DFT results

crystal  symmetry  case  functional  remark  result  experiment
Pb2SSe  R-3m  -  HSE06@PBE  -  calculated largest energy gap near the Fermi level 0.604 eV; calculated energy of the lowest unoccupied state relative to the highest occupied state 0.604 eV  PbS0.5Se0.5 (alloy, Fm-3m): band gap 0.33 eV (300 K)
CaC2-type barium dioxide  -  Cl incorporated on the O sublattice, with 25% chlorine  HSE06  -  calculated largest energy gap near the Fermi level 2.984 eV; calculated energy of the lowest unoccupied state relative to the highest occupied state 0.091 eV; net spin magnetisation per cell 1 Bohr magnetons; largest local magnetic moment (spin contribution) 0.729 Bohr magnetons  -
Ga2PAs  Cm  Sn incorporated on the Ga sublattice (site 5 of 6), with 16.7% tin  PBEsol  -  calculated largest energy gap near the Fermi level 0.327 eV; calculated energy of the lowest unoccupied state relative to the highest occupied state 0.000 eV  undoped Ga2PAs (alloy, F-43m): band gap 2.0 eV (300 K)
InAl3O6  R3  -  HSE06@PBE  -  calculated largest energy gap near the Fermi level 5.194 eV; calculated energy of the lowest unoccupied state relative to the highest occupied state 5.194 eV  -
MgSn3O4  P21/m  neutral O vacancy (site 1 of 4), 32-atom cell  PBE+D3(BJ)  -  calculated largest energy gap near the Fermi level 0.438 eV; calculated energy of the lowest unoccupied state relative to the highest occupied state 0.438 eV  -
HfGe2N4  R3m  neutral Hf vacancy (6-fold site), 28-atom supercell  PBEsol  -  calculated largest energy gap near the Fermi level 0.201 eV; calculated energy of the lowest unoccupied state relative to the highest occupied state 0.000 eV  -
indium monophosphide (InP)  -  S incorporated on the P sublattice, on 1 of 16 sublattice sites  PBE  -  calculated largest energy gap near the Fermi level 0.360 eV; calculated energy of the lowest unoccupied state relative to the highest occupied state 0.000 eV  undoped InP (zinc blende, F-43m): band gap 1.34 eV (300 K)
Mo2SeTe3  Pmm2  -  r²SCAN+rVV10  -  calculated largest energy gap near the Fermi level 0.755 eV; calculated energy of the lowest unoccupied state relative to the highest occupied state 0.755 eV  -
lanthanum yttriate (LaYO3)  P3m1  -1.2% biaxial strain in the (0001) plane  HSE06  -  calculated largest energy gap near the Fermi level 5.634 eV; calculated energy of the lowest unoccupied state relative to the highest occupied state 5.634 eV  -
ScBiAl2O6  R3  Sn incorporated on the Bi sublattice, on 1 of 4 sublattice sites  PBEsol0  doubtful  calculated largest energy gap near the Fermi level 2.045 eV  -
Mg2SnGeO6  R3  -  PBE0@PBE  -  calculated largest energy gap near the Fermi level 5.331 eV; calculated energy of the lowest unoccupied state relative to the highest occupied state 5.331 eV  -
rock-salt silver monochloride  -  -  HSE06@PBE  -  calculated largest energy gap near the Fermi level 2.357 eV; calculated energy of the lowest unoccupied state relative to the highest occupied state 2.357 eV  band gap 3.2 eV (298 K)